scandium dioxide (ScO2) (P-1, no. 2), +2% uniaxial deformation along [001] by r²SCAN => volume 11.0 Å³ per atom
MgCdHg2S4 (I-42m) by PET-OMAD-S (machine-learned potential) => volume 24.4 Å³ per atom
Ba2CuO3 (Immm, no. 71) by MACE-MPA-0 (machine-learned potential) => volume 17.5 Å³ per atom
Ti3ReAu2 (P4/mmm, no. 123) by GGA-PBEsol => volume 16.0 Å³ per atom
Ag2HgBr2I2 (P1, no. 1), biaxially strained by -0.75% in the (010) plane by AM05 => volume 34.7 Å³ per atom
Ti2As (P-62m, no. 189) by r²SCAN => volume 16.0 Å³ per atom
zirconium orthogermanate (ZrGeO4) (I-4m2, no. 119) by rSCAN => volume 12.4 Å³ per atom [experimental value: ZrGeO4 (I41/a): volume 10.41 Å³/atom (diffraction)]
In2Ga2P3Bi (R3m) by GGA-PBEsol => volume 25.5 Å³ per atom
RbCdBiI6 (P312, no. 149), at a pressure of 1.5 GPa by LDA => volume 39.3 Å³ per atom
YFe2Ga2C (P4/mmm, no. 123), biaxially strained by +3% in the (001) plane by optB88-vdW => volume 14.2 Å³ per atom
MgMoN2 (P63/mmc), +0.8% biaxial strain in the (11-20) plane by r²SCAN => volume 9.8 Å³ per atom [experimental value: unstrained MgMoN2 (P63/mmc): volume 9.68 Å³/atom (298 K, diffraction)]
Hf3TaPd2Si4 (Cm, no. 8) by BEEF-vdW => volume 16.3 Å³ per atom
Ag2CdSnSe4 (Pm) by LDA => volume 26.6 Å³ per atom
BaHfBi2 (R-3m, no. 166) by PET-OMat-S (machine-learned potential) => volume 34.6 Å³ per atom
zinc blende aluminium antimonide, biaxially strained by +0.75% in the (110) plane by GGA-PBEsol => volume 29.6 Å³ per atom [experimental value: unstrained AlSb (F-43m): volume 28.86 Å³/atom (diffraction)]
Y2ScGaN4 (R3m, no. 160) by GGA-PBEsol => volume 12.3 Å³ per atom
Sr2Cu3O5 (Cmmm) by SevenNet-0 (machine-learned potential) => volume 13.6 Å³ per atom
ScAgSe2 (P-3m1) by GGA-PBEsol => volume 20.8 Å³ per atom
Y2BiO2 (I4/mmm) by MACE-MPA-0 (machine-learned potential) => volume 20.5 Å³ per atom
InB4N4P (R3m, no. 160) by BEEF-vdW => volume 8.9 Å³ per atom
Mg2Si2P3Sb (C2, no. 5) by r²SCAN => volume 22.8 Å³ per atom
Ta3W (Pm-3n) by r2SCAN+SOC => volume 17.8 Å³ per atom
TiSi2C3 (P3m1, no. 156), at a pressure of 10 GPa by r²SCAN => volume 10.7 Å³ per atom
SrZn2SnGe (I4mm, no. 107) by HSE06 => volume 22.9 Å³ per atom
CaAuP (Amm2, no. 38) by TM => volume 20.5 Å³ per atom [experimental value: CaAuP (P63/mmc): volume 20.47 Å³/atom (diffraction)]
Mo3Ge (P4/mmm) by GGA-PBEsol => volume 14.9 Å³ per atom
Ra2YMoO6 (Fm-3m, no. 225) by GAM => volume 15.8 Å³ per atom
HfSe2 (Pnma) by GGA-PBEsol => volume 19.9 Å³ per atom
ordered In0.4Al0.6P (I-4m2, no. 119), at a pressure of 3 GPa by GFN1-xTB (tight binding) => volume 22.5 Å³ per atom
Ti2AlC MAX phase (P63/mmc) by r²SCAN => volume 13.9 Å³ per atom
In2B2AsSb3 (P-4m2, no. 115) by HSE06 => volume 24.1 Å³ per atom
RbTlPdF3Br (Pm, no. 6), biaxially strained by +1% in the (001) plane by vdW-DF => volume 25.2 Å³ per atom